DFT results

Q: What does r²SCAN give for AgBaGe$_{3}$Sr (space group No. 69)?
A: The ω$_{p}$ is 1.45 eV, the Fermi velocity v$_{F}$ (rms) is 4.05 ×10⁵ m/s, the electrical resistivity times electron MFP is 98.2 ×10⁻¹⁶ Ω m², the lowest plasma frequency ω$_{p}$ is 1.15 eV, the largest principal plasma frequency is 1.64 eV and the electrical resistivity times electron mean free path (ρ·λ) for transport along the best axis is 79.7 ×10⁻¹⁶ Ω m².

Task: estimate the r²SCAN result for Cr8Ir (space group I4/mmm).
Answer: ω$_{p}$ 2.04 eV, Fermi velocity v$_{F}$ (rms) 1.52 ×10⁵ m/s, electrical resistivity times electron MFP 20.7 ×10⁻¹⁶ Ω m², lowest plasma frequency ω$_{p}$ 1.87 eV, largest principal plasma frequency 2.35 eV and electrical resistivity times electron mean free path (ρ·λ) for transport along the best axis 19.9 ×10⁻¹⁶ Ω m²

Task: estimate the r²SCAN result for RhPt3Zn (space group Cmcm).
Answer: ω$_{p}$ 4.26 eV, Fermi velocity v$_{F}$ (rms) 3.48 ×10⁵ m/s, electrical resistivity times electron MFP 10.9 ×10⁻¹⁶ Ω m², lowest plasma frequency ω$_{p}$ 2.71 eV, largest principal plasma frequency 4.96 eV and electrical resistivity times electron mean free path (ρ·λ) for transport along the best axis 8.12 ×10⁻¹⁶ Ω m²

Q: What does r2SCAN+U give for AgMnO$_{3}$ (space group No. 204)?
A: The ω$_{p}$ is 2.79 eV, the Fermi velocity v$_{F}$ (rms) is 4.10 ×10⁵ m/s, the electrical resistivity times electron MFP is 26.9 ×10⁻¹⁶ Ω m² and the degree of spin polarization of the current is 100 %.

Task: estimate the r²SCAN result for BaPt2Zn3 (space group Cmcm).
Answer: ω$_{p}$ 3.23 eV, Fermi velocity v$_{F}$ (rms) 4.32 ×10⁵ m/s, electrical resistivity times electron MFP 22.5 ×10⁻¹⁶ Ω m², lowest plasma frequency ω$_{p}$ 2.69 eV, largest principal plasma frequency 3.49 eV and electrical resistivity times electron mean free path (ρ·λ) for transport along the best axis 19.5 ×10⁻¹⁶ Ω m²

Task: estimate the r²SCAN result for CSi$_{3}$Ti$_{5}$ (space group No. 193).
Answer: ω$_{p}$ 3.14 eV, Fermi velocity v$_{F}$ (rms) 3.06 ×10⁵ m/s, electrical resistivity times electron MFP 15.9 ×10⁻¹⁶ Ω m², lowest plasma frequency ω$_{p}$ 2.62 eV, largest principal plasma frequency 3.97 eV and electrical resistivity times electron mean free path (ρ·λ) for transport along the best axis 10.7 ×10⁻¹⁶ Ω m²

Q: What does r²SCAN give for In$_{2}$La$_{3}$NiRh$_{2}$Sn (space group No. 38)?
A: The ω$_{p}$ is 2.70 eV, the Fermi velocity v$_{F}$ (rms) is 3.24 ×10⁵ m/s, the electrical resistivity times electron MFP is 23.7 ×10⁻¹⁶ Ω m², the lowest plasma frequency ω$_{p}$ is 2.20 eV, the largest principal plasma frequency is 3.45 eV and the electrical resistivity times electron mean free path (ρ·λ) for transport along the best axis is 14.6 ×10⁻¹⁶ Ω m².

Q: What does r²SCAN give for Ni$_{2}$Pd (space group No. 139)?
A: The ω$_{p}$ is 6.66 eV, the Fermi velocity v$_{F}$ (rms) is 4.61 ×10⁵ m/s, the electrical resistivity times electron MFP is 6.54 ×10⁻¹⁶ Ω m², the lowest plasma frequency ω$_{p}$ is 6.16 eV, the largest principal plasma frequency is 6.90 eV and the electrical resistivity times electron mean free path (ρ·λ) for transport along the best axis is 5.87 ×10⁻¹⁶ Ω m².

Task: estimate the r²SCAN result for Hf$_{3}$MgRh$_{4}$ (space group No. 166).
Answer: ω$_{p}$ 4.98 eV, Fermi velocity v$_{F}$ (rms) 4.68 ×10⁵ m/s, electrical resistivity times electron MFP 9.93 ×10⁻¹⁶ Ω m², lowest plasma frequency ω$_{p}$ 4.86 eV, largest principal plasma frequency 5.04 eV and electrical resistivity times electron mean free path (ρ·λ) for transport along the best axis 9.88 ×10⁻¹⁶ Ω m²

Task: estimate the r²SCAN result for VNi6Pt (space group P-6m2).
Answer: ω$_{p}$ 3.56 eV, Fermi velocity v$_{F}$ (rms) 2.35 ×10⁵ m/s, electrical resistivity times electron MFP 10.8 ×10⁻¹⁶ Ω m², lowest plasma frequency ω$_{p}$ 3.52 eV, largest principal plasma frequency 3.59 eV and electrical resistivity times electron mean free path (ρ·λ) for transport along the best axis 9.83 ×10⁻¹⁶ Ω m²

Task: estimate the r²SCAN result for Ca$_{2}$FeNPd (space group No. 123).
Answer: ω$_{p}$ 1.88 eV, Fermi velocity v$_{F}$ (rms) 4.48 ×10⁵ m/s, electrical resistivity times electron MFP 66.6 ×10⁻¹⁶ Ω m², lowest plasma frequency ω$_{p}$ 1.67 eV, largest principal plasma frequency 2.23 eV and electrical resistivity times electron mean free path (ρ·λ) for transport along the best axis 54.1 ×10⁻¹⁶ Ω m²

Q: What does r2SCAN+rVV10 give for Ba2BiSe4 (space group Pbam)?
A: The ω$_{p}$ is 1.83 eV, the Fermi velocity v$_{F}$ (rms) is 2.51 ×10⁵ m/s, the electrical resistivity times electron MFP is 44.2 ×10⁻¹⁶ Ω m², the lowest plasma frequency ω$_{p}$ is 1.31 eV, the largest principal plasma frequency is 2.35 eV and the electrical resistivity times electron mean free path (ρ·λ) for transport along the best axis is 29.5 ×10⁻¹⁶ Ω m².

Task: estimate the r²SCAN result for PtSe2 (space group Cmcm).
Answer: ω$_{p}$ 5.85 eV, Fermi velocity v$_{F}$ (rms) 9.48 ×10⁵ m/s, electrical resistivity times electron MFP 14.3 ×10⁻¹⁶ Ω m², lowest plasma frequency ω$_{p}$ 1.43 eV, largest principal plasma frequency 9.91 eV and electrical resistivity times electron mean free path (ρ·λ) for transport along the best axis 5.08 ×10⁻¹⁶ Ω m²
Experiment gives PtSe2 (P-3m1) a plasma energy of 1.09 eV (in the basal plane, 10 K, Drude-Lorentz fit to infrared conductivity).

Task: estimate the r²SCAN result for CoGa$_{2}$Ni (space group No. 63).
Answer: ω$_{p}$ 6.13 eV, Fermi velocity v$_{F}$ (rms) 8.54 ×10⁵ m/s, electrical resistivity times electron MFP 11.8 ×10⁻¹⁶ Ω m², lowest plasma frequency ω$_{p}$ 6.07 eV, largest principal plasma frequency 6.20 eV and electrical resistivity times electron mean free path (ρ·λ) for transport along the best axis 11.5 ×10⁻¹⁶ Ω m²

Q: What does r²SCAN give for Ag$_{4}$In$_{3}$Sr$_{2}$Zn (space group No. 115)?
A: The ω$_{p}$ is 5.22 eV, the Fermi velocity v$_{F}$ (rms) is 6.84 ×10⁵ m/s, the electrical resistivity times electron MFP is 13.3 ×10⁻¹⁶ Ω m², the lowest plasma frequency ω$_{p}$ is 4.34 eV, the largest principal plasma frequency is 5.61 eV and the electrical resistivity times electron mean free path (ρ·λ) for transport along the best axis is 11.2 ×10⁻¹⁶ Ω m².

Q: What does r²SCAN give for Ge$_{2}$Ir$_{2}$Y (space group No. 139)?
A: The ω$_{p}$ is 4.34 eV, the Fermi velocity v$_{F}$ (rms) is 6.01 ×10⁵ m/s, the electrical resistivity times electron MFP is 17.9 ×10⁻¹⁶ Ω m², the lowest plasma frequency ω$_{p}$ is 3.58 eV, the largest principal plasma frequency is 5.54 eV and the electrical resistivity times electron mean free path (ρ·λ) for transport along the best axis is 12.0 ×10⁻¹⁶ Ω m².